## purple plague (AuAl2) (Fm-3m), on the lattice of AuGa2
r²SCAN+D3(BJ) results
elastic constant C44: 55.97 GPa
Poisson's ratio (Hill average): 0.308
longitudinal speed of sound in a polycrystal: 4.611 km/s
transverse speed of sound in a polycrystal: 2.427 km/s
elastic Debye temperature: 304.9 K
measured: unstrained AuAl2 (CaF2 type, Fm-3m): Debye temperature = 297 K (calorimetric, from 1.4-4.2 K heat capacity, low-temperature calorimetry)

## iridium hafnium niobium oxide (IrHf2NbO8) (Cmm2)
DFT-HSE06 results
theoretical smallest direct gap: 2.042 eV

## magnesium cadmium zinc selenide (Mg2CdZn5Se8) (R3m), (0001) biaxial strain, ε = -2%
DFT-PBEsol results
hole mass (harmonic mean over directions): 0.425 m_e
energy relative to the unstrained cell: 6.215 meV/atom
mean in-plane stress, positive in tension: -2.034 GPa

## AlN (aluminium nitride) (F-43m), (110) biaxial strain, ε = -1.6%
PBE+D3(BJ) results
theoretical smallest direct gap: 4.113 eV
measured: AlN (F-43m): smallest direct gap = 5.93 eV (film, spectroscopic ellipsometry)

## MgZn3Te4 (I-42m), +1.6% uniaxial strain along [110], other dimensions held
DFT-PBEsol results
theoretical band gap: 1.3 eV
measured: unstrained MgZn3Te4 (alloy, F-43m): band gap = 2.4 eV (UV-vis-NIR transmittance)

## sodium bismuth oxide (NaBiO2) (C2/c)
DFT-r2SCAN results
formation energy: -1.5 eV per atom

## Zn3SeTe2 (I-4m2)
GW (G0W0@PBE) results
theoretical band gap: 1.9 eV

## HfSiC2 (R3m), +1% uniaxial strain along [1-100]
DFT-PBEsol results
remark: doubtful
electron effective mass: 0.46 electron masses

## InAl2Sb3 (P3m1)
DFT-PBEsol results
theoretical smallest direct gap: 0.653 eV

## LuSc5Ta2O14 (C2), +3.6% biaxial strain in the (001) plane, other dimensions held
DFT-PBEsol results
remark: doubtful
hole mass (harmonic mean over directions): 1.880 m_e

## ferroelectric LiNbO3 (R3c)
GLLB-SC results
theoretical smallest direct gap: 6.055 eV
measured: smallest direct gap = 4.0 eV (single crystal, 298 K, direct transition)

## Hg3S2Se (P3m1), pressure: 4 GPa
DFT-PBE results
change in volume: -6.856 %